First-principles data

MgTm3 in Fm-3m by PBE -> bulk modulus 41 GPa
Al2BaO4 in Ama2 by r²SCAN -> net moment 0.00 μB per atom
CrSCl in I41md by r2SCAN+rVV10 -> energy of formation -1.28 eV per atom
F4FeRb in P4/mbm, transition: Néel by r2SCAN+U fit to orders, Monte Carlo -> Néel temperature by the fit to orders 184 K [experiment: F4FeRb (α): Néel temperature 133.57 K (Mössbauer)]
BaHfF6 in Cmme by HSE06 -> calculated band gap 9.52 eV
BaCl3Na in Cmcm by r2SCAN+rVV10 -> net moment 0.00 μB per atom
LuBiO2Cl2 in R3m by r2SCAN+rVV10 -> volume 19.7 Å³ per atom
LiPbBr3 in Pnma by r2SCAN+rVV10 -> calculated band gap 3.53 eV
Ge2KN3 in Cmc21 by DD-r2SCANH with spin-orbit coupling -> calculated band gap 3.90 eV
CFLaN2 in Cmcm by HSE06 -> calculated band gap 3.98 eV
Y5C8Cl2 in C2/m by PBE -> volume 17.3 Å³ per atom
Co3S2Sn2 in R-3m by PBE -> shear modulus 57 GPa, Young's modulus 143 GPa
CoS2Tl in R-3m by r2SCAN+rVV10 -> density 7.41 g/cm³, energy above competing phases 69 meV/atom, cohesive energy 3.80 eV/atom, states at Fermi level 0.39 per eV per atom
monoclinic Ga2S3 in Cc by r²SCAN -> volume 22.0 Å³ per atom [experiment: volume 21.34 Å³/atom (294 K, diffraction)]
F6Rb3Y in Fm-3m by HSE06 -> calculated band gap 7.87 eV
LuPaSe4 in P2/c by HSE06 -> calculated band gap 2.18 eV
ScTi4C5 in I4/m by PBE -> volume 10.6 Å³ per atom
BiTh2 in P4/nmm by r²SCAN -> density 11.48 g/cm³, cohesive energy 5.14 eV/atom, states at Fermi level 1.02 per eV per atom
Al2N2O2Si in Cmc21 by r²SCAN -> density 2.84 g/cm³, energy above competing phases 102 meV/atom, cohesive energy 6.08 eV/atom [experiment: Al2N2O2Si (β, P63/m): density 3.045 g/cm³ (calculated from lattice parameters)]
LiMgAlAs2 in P3m1 by r²SCAN -> volume 20.6 Å³ per atom
RbBSe3 in P21/c by r2SCAN+rVV10 -> volume 26.4 Å³ per atom [experiment: volume 26.77 Å³/atom (diffraction)]
Mg2MnPt3 in P4/mmm by r²SCAN -> density 12.50 g/cm³, cohesive energy 4.79 eV/atom, states at Fermi level 0.23 per eV per atom
HfO3Tl2 in Pnma by r²SCAN -> density 8.06 g/cm³, energy above competing phases 52 meV/atom, cohesive energy 5.36 eV/atom
LuMnN2 in I-42d by r²SCAN -> net moment 0.00 μB per atom
KCr2F6 in F222 by r2SCAN+U -> volume 17.1 Å³ per atom
Br2Cl4Cs2Sn in I4/mmm by r2SCAN+rVV10 -> volume 31.8 Å³ per atom
AlCl4Cs in Pnma by r2SCAN+rVV10 -> volume 31.1 Å³ per atom [experiment: volume 32.35 Å³/atom (diffraction)]
AlLiPdZr in F-43m by HSE06 -> calculated least direct gap 1.46 eV
AgLiO4V in I212121 by r²SCAN -> density 4.72 g/cm³, cohesive energy 4.72 eV/atom
Be4MgS5 in I-4, compare: mixture by RPBE against the same mixture -> energy in RPBE above the mixture of its competing phases 37 meV per atom
B2CNi2Y in I4/mmm by PBE -> energy of formation -0.52 eV per atom
ordered Cs0.5Na0.5HSe in I4/m by G0W0 from r2SCAN, before the exciton -> calculated band gap by G0W0, before the exciton 5.10 eV